Computed values

Q: What does MACE-MPA-0 (machine-learned potential) give for tetragonal Co4Pd5In (space group P4/mmm)?
A: The volume is 14 Å³ per atom.

Q: What does DFT (PBEsol) give for monoclinic Mg2Ge2NSb3 (space group C2)?
A: The energy of formation is -0.1 eV per atom.

Task: estimate the HSE06 hybrid DFT result for monoclinic Cu4PbSiS4Se2 (space group Cm) (-3.6% biaxial strain in (001), no Poisson relaxation) (remark: doubtful).
Answer: computed band gap 0.2 eV

Q: What does DFT (PBEsol) give for rhombohedral H4MnP3NS6 (space group R3)?
A: The net moment is 0.3 μB per atom.

Task: estimate the r2SCAN meta-GGA result for tetragonal Ru5Mn3 (space group I4/mmm) (remark: not the ground state; doubtful).
Answer: net moment 0.9 μB per atom

Q: What does rVV10 give for trigonal TiVSn2S8 (space group P-3m1) (-3.6% biaxial strain in (0001), no Poisson relaxation)?
A: The net moment is 0.1 μB per atom.

Task: estimate the MACE-MPA-0 (machine-learned potential) result for tetragonal VCr2Mn3 (space group P4/mmm) (+3.38% [001]/[110] shear strain).
Answer: energy relative to the unstrained cell 3.468 meV/atom and shear stress 2.801 GPa

Task: estimate the r2SCAN meta-GGA result for rhombohedral Sr2La2CoW2O12 (space group R-3m).
Answer: net moment 0.2 μB per atom

Q: What does DFT-LDA give for orthorhombic CS2 (carbon disulfide) (space group Cmce) (+1.5% (010) biaxial strain) (remark: doubtful: it relaxed to a cell whose proportions differ from the given one's by over 8%)?
A: The volume is 22 Å³ per atom.

Q: What does WC give for trigonal Pt3Pd2Cu (space group P-3m1) (3 GPa)?
A: The density of states within about 0.2 eV of the Fermi level is 1.528 states/eV per atom.

Task: estimate the DFT (PBEsol) result for Mn2AlInN (space group P4/mmm).
Answer: volume 13 Å³ per atom

Q: What does MACE-MPA-0 (machine-learned potential) give for hexagonal AuSbO2 (space group P6_3/mmc)?
A: The elastic constant C44 is 10.76 GPa, the Poisson's ratio (Hill average) is 0.402, the longitudinal speed of sound in a polycrystal is 3.382 km/s, the transverse speed of sound in a polycrystal is 1.368 km/s and the elastic Debye temperature is 177.0 K.

Task: estimate the mBJ result for thortveitite-type indium disilicate (3 GPa) (remark: doubtful).
Answer: hole mass (harmonic mean over directions) 2.901 m_e

Q: What does PBEsol+SOC give for Fe2AlB2 MAB phase (uud spin arrangement)?
A: The density of states within about 0.4 eV of the Fermi level is 0.627 states/eV per atom, the largest spin moment on one atom is 1.054 μB, the largest orbital moment on one atom, in size is 0.008 μB and the energy relative to the parallel start is 35.57 meV per Fe atom.
Measurements on Fe2AlB2 (orthorhombic Fe2AlB2 type, Cmmm) find an ordered moment of 1 μB (powder, for Fe, magnetometry).

Q: What does DFT (PBEsol) give for orthorhombic CrRh2 (space group Pnma)?
A: The energy of formation is -0.1 eV per atom.

Q: What does HSE06 hybrid DFT give for tetragonal HfNbN (space group P4/nmm)?
A: The density of states within about 0.2 eV of the Fermi level is 0.381 states/eV per atom, the shear modulus (Hill average) is 129.6 GPa, the Young's modulus (Hill average) is 326.4 GPa, the elastic constant C11 is 368.5 GPa, the elastic constant C12 is 122.7 GPa and the elastic constant C13 is 157.3 GPa.